Simulation summary

Ta<sub>2</sub>SrBa<sub>3</sub>O<sub>9</sub> (No. 164) (under biaxial strain of +0.8% in the (11-20) plane) was studied in PBEsol, where its strain normal to the (11-20) plane equals -0.549 %.

Within PBE, WN (P63mc) (at 8 GPa) is found to have a lowest optical phonon at the zone centre (negative if imaginary) of 80.78 cm⁻¹.

Within LDA, Ruddlesden-Popper Sr2ZrO4 (I4/mmm) (-1.6% uniaxial strain along [001]) (remark: doubtful) is found to have an electron effective mass of 0.50 electron masses.

RhPt2Pd2Au3 (P2/m) was studied in PET-OMat-S (machine-learned potential), where its bulk modulus equals 176 GPa.

Within MACE-MPA-0 (machine-learned potential), Al<sub>2</sub>In<sub>4</sub>P<sub>3</sub>Sb<sub>3</sub> (No. 156) (+1.5% uniaxial deformation along [0001]) is found to have an energy relative to the unstrained cell of 1.478 meV/atom and a uniaxial stress, positive in tension of 1.078 GPa.

Within PBE, GeSi<sub>2</sub>N<sub>4</sub> (No. 6) (-2% uniaxial deformation along [001]) is found to have a lattice constant a of 7.823 Å, a lattice constant b of 3.003 Å, a lattice constant c of 7.686 Å, a density of 3.883 g/cm³, a mean distance to the nearest neighbour of 1.759 Å and a shortest distance from Si to its first shell of neighbours of 1.734 Å.

Within MACE-MPA-0 (machine-learned potential), MoN (P63/mmc) (+1% biaxial strain in the (0001) plane) is found to have an energy relative to the unstrained cell of 4.771 meV/atom and a mean in-plane stress, positive in tension of 7.495 GPa.

InGa2Al3P6 (Pm) was studied in GLLB-SC, where its hole mass (harmonic mean over directions) equals 0.336 m_e.

Within r2SCAN, Bi<sub>2</sub>K (No. 227) is found to have a bulk modulus of 32 GPa.

Within PET-OMAD-S (machine-learned potential), Ca4SnPbO8 (P2/m) (-2% biaxial strain in the (100) plane) is found to have an energy relative to the unstrained cell of 8.016 meV/atom and a mean in-plane stress, positive in tension of -4.989 GPa.

Within PBEsol, MnFeIn4O8 (F-43m) (+2% biaxial strain in the (001) plane, other dimensions held) (remark: not the ground state) is found to have a largest spin moment on one atom of 4.413 μB, an energy relative to the unstrained cell of 9.536 meV/atom and a mean in-plane stress, positive in tension of 5.975 GPa.

ordered Mg<sub>0.5</sub>Zn<sub>0.5</sub>Te (No. 26) was studied in HSE06@PBE, where its theoretical smallest direct gap equals 2.313 eV.

Within MACE-MPA-0 (machine-learned potential), Pt<sub>2</sub>AgNi (No. 166) is found to have a lowest optical phonon at the zone centre (negative if imaginary) of 51.10 cm⁻¹.

Within HSEsol, spinel In<sub>2</sub>ZnO<sub>4</sub> (No. 227) is found to have a theoretical band gap of 2.62 eV.

CsFeS2 (Immm) (+1.5% biaxial strain in the (001) plane) was studied in PBEsol, where its theoretical band gap equals 0.69 eV.

Within PET-OMAD-S (machine-learned potential), HfTa<sub>6</sub>C<sub>7</sub> (No. 71) is found to have a bulk modulus of 296 GPa.

RuSnPb<sub>2</sub>O<sub>6</sub> (No. 123) was studied in SevenNet-l3i5 (machine-learned potential), where its volume equals 13.4 Å³ per atom.

KNaCo4Se4 (C2/m) (+0.75% biaxial strain in the (001) plane) was studied in PBE, where its density of states within about 0.2 eV of the Fermi level equals 0.791 states/eV per atom, its spin polarisation near the Fermi level equals 29.72 %, its largest spin moment on one atom equals 0.976 μB, its energy relative to the unstrained cell equals 0.456 meV/atom and its mean in-plane stress, positive in tension equals 0.600 GPa.

Within PBE+D3(BJ), SnVS<sub>4</sub> (No. 10) (under biaxial strain of -1.5% in the (100) plane) is found to have a magnetic moment of 0.12 μB per atom.

MgCs<sub>2</sub>AsI (No. 46) was studied in LDA, where its electron effective mass equals 0.21 electron masses.

Ti<sub>2</sub>HfSiO<sub>8</sub> (No. 47) (at 7.5 gigapascals) was studied in PBEsol, where its theoretical band gap equals 1.32 eV.

Within PBE+D3(BJ), ordered MoS<sub>0.5</sub>Se<sub>1.5</sub> (No. 164) (under biaxial strain of +1.5% in the (0001) plane) is found to have a hole mass (harmonic mean over directions) of 0.807 m_e, an energy relative to the unstrained cell of 5.796 meV/atom and a mean in-plane stress, positive in tension of 3.327 GPa.

When Rh3GdB (Pm-3m) is measured, the saturation moment per atom is 1.384 μB (cubic perovskite, powder, in a saturating field, SQUID magnetometry). Rh<sub>3</sub>GdB (No. 221) was studied in PBE, where its magnetic moment equals 1.37 μB per atom.

As measured, TiO2 (P42/mnm) has a volume of 10.38 Å³/atom (diffraction). Within PBEsol, TiO<sub>2</sub> (No. 180) is found to have a volume of 19.7 Å³ per atom.

Zn<sub>3</sub>Be<sub>3</sub>S<sub>4</sub>Se<sub>2</sub> (No. 8) was studied in GLLB-SC, where its electron effective mass equals 0.24 electron masses.

Experimentally, unstrained RuSrO3 (Pnma) has a volume of 12.08 Å³/atom (diffraction). RuSrO<sub>3</sub> (No. 140) (+1.2% uniaxial deformation along [110]) was studied in LDA, where its volume equals 11.6 Å³ per atom.

ordered GeS<sub>1.5</sub>Se<sub>0.5</sub> (No. 156) (lattice parameters set to Sn<sub>2</sub>S<sub>3</sub>Se values) was studied in PBE+D3(BJ), where its mean distance to the nearest neighbour equals 2.534 Å and its mean distance from the Ge site to its 6 nearest neighbours equals 2.541 Å.

Within PBE+D3(BJ), ordered VS<sub>0.5</sub>Se<sub>1.5</sub> (No. 156) (lattice parameters set to W<sub>2</sub>SSe<sub>3</sub> values) is found to have a density of states within about 0.2 eV of the Fermi level of 0.388 states/eV per atom, a spin polarisation near the Fermi level of -22.47 % and a largest spin moment on one atom of 0.872 μB.

Within r2SCAN+rVV10, HfTe<sub>2</sub> (No. 164) (-3% uniaxial deformation along [1-100]) (remark: without LO-TO splitting) is found to have a highest zone-center phonon of 185 cm⁻¹.

When Ti (P63/mmc) is measured, the volume is 17.64 Å³/atom (diffraction). Within revPBE, alpha-Ti (P63/mmc) is found to have a volume of 17.8 Å³ per atom.

bcc In was studied in PBE, where its density of states within about 0.2 eV of the Fermi level equals 0.495 states/eV per atom, its elastic constant C11 equals 35.31 GPa, its elastic constant C12 equals 36.81 GPa and its elastic constant C44 equals 8.96 GPa.

Within r2SCAN, Cu3Au-type PtNi<sub>3</sub> is found to have a density of states within about 0.2 eV of the Fermi level of 1.261 states/eV per atom, a spin polarisation near the Fermi level of -76.72 %, a shear modulus (Hill average) of 93.29 GPa, a Young's modulus (Hill average) of 246.0 GPa, an elastic constant C11 of 323.7 GPa and an elastic constant C12 of 177.4 GPa.